Calculated properties

According to DFT-PBEsol, an ultrathin sheet of InTe (on the lattice of InSe) (remark: without LO-TO splitting) has a highest Γ-point phonon frequency of 224 cm-1.
At the DFT-PBE level, Cs2AgSbI6 in P4/mmm (remark: without LO-TO splitting) shows a highest Γ-point phonon frequency of 114 cm-1.
In experiments on MgGeO3 (R-3) at ambient pressure, the highest zone-centre phonon is 719 cm⁻¹ (powder, 293 K, Raman spectroscopy). At the DFT-PBE level, MgGeO₃ in R32, no. 155 (at 4 GPa) (remark: without LO-TO splitting) shows a highest Γ-point phonon frequency of 699 cm-1.
According to DFT-PBEsol, Pt2MnGa in Fm-3m (on the lattice of Co2MnGa) (remark: without LO-TO splitting) has a highest Γ-point phonon frequency of 338 cm-1.
According to DFT-PBEsol, defect chalcopyrite In₂ZnSe₄ (+0.75% biaxial strain in the (001) plane) (remark: without LO-TO splitting) has a highest Γ-point phonon frequency of 213 cm-1.
At the MACE-MPA-0 (machine-learned potential) level, ordered Si₀.₅Sn₀.₅ in Fm-3m, no. 225 (+1.5% biaxial strain in the (001) plane) (remark: without LO-TO splitting) shows a highest Γ-point phonon frequency of 189 cm-1.
According to DFT-PBEsol, Al₂InScN₄ in P3m1, no. 156 (at 4.5 GPa) (remark: without LO-TO splitting) has a highest Γ-point phonon frequency of 774 cm-1.
As measured, LaB6 (Pm-3m) has a highest zone-centre phonon of 1258 cm⁻¹ (single crystal, A1g mode, highest of the Raman-active modes, Raman scattering). At the DFT (LDA) level, LaB₆ in Pm-3m, no. 221 (remark: without LO-TO splitting) shows a highest Γ-point phonon frequency of 1292 cm-1.
As measured, unstrained ZnSe (zinc blende, F-43m) has a highest zone-centre phonon of 205 cm⁻¹ (powder, 300 K, Raman scattering). At the DFT-PBEsol level, ZnSe in F-43m, no. 216 (on the lattice of ZnS) (remark: without LO-TO splitting) shows a highest Γ-point phonon frequency of 267 cm-1.
According to Stillinger-Weber (force field), ordered Cd₀.₅Hg₀.₅Te in P3m1, no. 156 (-1% uniaxial strain along [11-20]) (remark: without LO-TO splitting) has a highest Γ-point phonon frequency of 199 cm-1.
At the DFT-PBEsol level, InBNAs in R3m, no. 160 (on the lattice of GaBNAs) (remark: without LO-TO splitting) shows a highest Γ-point phonon frequency of 1085 cm-1.
According to PET-OMAD-S (machine-learned potential), NbSiC₂ in P3m1, no. 156 (remark: without LO-TO splitting) has a highest Γ-point phonon frequency of 789 cm-1.
In the lab, Si3N4 (P31c) shows a highest zone-centre phonon of 1034 cm⁻¹ (powder, Raman spectroscopy at room temperature). According to DFT-PBEsol, alpha-Si₃N₄ (remark: without LO-TO splitting) has a highest Γ-point phonon frequency of 1013 cm-1.
According to MACE-MPA-0 (machine-learned potential), LaCu2 in P6/mmm (remark: without LO-TO splitting) has a highest Γ-point phonon frequency of 171 cm-1.
According to revPBE, InGaO3 in R3c (remark: without LO-TO splitting) has a highest Γ-point phonon frequency of 587 cm-1.
In experiments on unstrained SiC (3C (zinc blende), F-43m), the highest zone-centre phonon is 797.5 cm⁻¹ (292 K, FTIR reflectance). According to DFT-PBEsol, beta-SiC (+2.4% uniaxial strain along [001], other dimensions held) (remark: without LO-TO splitting) has a highest Γ-point phonon frequency of 768 cm-1.